DFT results

In experiments on PbO (P4/nmm), the volume is 19.65 Å³/atom (30 K, diffraction).
Task: estimate the optB88-vdW result for α-PbO (space group P4/nmm, tetragonal).
Answer: mean atomic volume 22.1 Å3/atom

Task: estimate the PET-MAD-S 1.6+D3(BJ) (machine-learned potential) result for ZnN2O6 (space group Pa-3, cubic) (+3% strain applied along the [111] axis).
Answer: mean atomic volume 11.6 Å3/atom

Q: What does MEAM (force field) give for MnCoNi6 (space group P4/mmm, tetragonal) (-1% strain applied along the [110] axis)?
A: The mean atomic volume is 11.1 Å3/atom.

When HfO2 (P21/c) is measured, the volume is 11.53 Å³/atom (diffraction).
Q: What does PW91 give for rutile HfO2 (space group P42/mnm)?
A: The mean atomic volume is 12.7 Å3/atom.

Q: What does PBE give for RbCuMnN2 (space group P-4m2, tetragonal)?
A: The mean atomic volume is 16.7 Å3/atom.

Q: What does rVV10 give for B4N3As (space group Amm2)?
A: The mean atomic volume is 11.3 Å3/atom.

Experimentally, SiO2 (P42/mnm) at ambient pressure has a volume of 7.75 Å³/atom (diffraction).
Task: estimate the PBE result for stishovite (SiO2) (at 2.5 GPa).
Answer: mean atomic volume 7.9 Å3/atom

Q: What does WC give for Cd2SSe (space group R-3m, rhombohedral)?
A: The mean atomic volume is 21.1 Å3/atom.

In experiments on unstrained TlCu2TaS4 (Ama2), the volume is 23.07 Å³/atom (diffraction).
Q: What does CHGNet 0.3.0 (machine-learned potential) give for TlCu2TaS4 (space group Ama2, orthorhombic) (+1.2% isotropic strain within the (001) plane)?
A: The mean atomic volume is 25.4 Å3/atom.

Q: What does PBEsol give for Ce2Ru3Pt3B4 (space group P6/mmm, hexagonal) (+0.75% strain applied along the [0001] axis)?
A: The mean atomic volume is 13.5 Å3/atom.

Q: What does rigid-ion Morse (force field) give for SiGeO4 (space group Cmmm, orthorhombic) (+3% strain applied along the [001] axis)?
A: The mean atomic volume is 9.0 Å3/atom.

Q: What does PBE give for Be2YN2Cl (space group P-6m2, hexagonal) (+1.6% isotropic strain within the (0001) plane)?
A: The mean atomic volume is 12.2 Å3/atom.